DFT results

crystal & space group & system & method & volume [Å³/atom] & experiment \\
\hline
CuAuSn & I4/mmm & +1% biaxial strain in the (001) plane & SevenNet-l3i5 (machine-learned potential) & 19.0 & - \\
BiPb$_4$SbBr$_2$ & Cmmm & - & DFT-PBEsol & 32.4 & - \\
BTe$_3$O$_3$F$_{15}$ & P6$_3$/m & -3% biaxial strain in the (0001) plane & rVV10 & 13.7 & unstrained BTe3O3F15 (P63/m): volume = 15.40 Å³/atom (diffraction) \\
VAg2 & C2/m & - & DFT-PBEsol & 15.9 & - \\
La$_6$C$_2$BiSb & Fm$\bar{3}$m & - & DFT-r2SCAN & 28.2 & - \\
chalcopyrite CdSiAs$_2$ & - & - & DFT-r2SCAN & 23.9 & - \\
In$_3$Ga$_2$NiLu$_3$ & P$\bar{6}$2m & - & DFT-PBEsol & 20.0 & - \\
Sc2ZnSb4 & P-4m2 & - & MS0 & 23.7 & - \\
CrNb$_3$RuN$_5$ & Imm2 & - & DFT-r2SCAN & 10.3 & - \\
Hg$_4$Sr$_2$Ba & Immm & - & PET-OMat-S (machine-learned potential) & 34.6 & - \\
SrRh2SiGe & Cm & - & MACE-MPA-0 (machine-learned potential) & 19.1 & - \\
Cu$_3$Mo & Pmmn & - & BEEF-vdW & 13.2 & - \\
C$_{10}$H$_8$N$_2$S$_2$ & P2$_1$/c & - & rVV10 & 10.5 & volume = 10.94 Å³/atom (153 K, diffraction) \\
AuNi$_4$Ti & F$\bar{4}$3m & at 7.5 GPa & DFT-r2SCAN & 11.8 & - \\
OsTe2Br12 & C2/m & - & rVV10 & 32.6 & - \\
Cu5Au5Sn2 & P2 & at 2.5 GPa & DFT-r2SCAN & 15.6 & - \\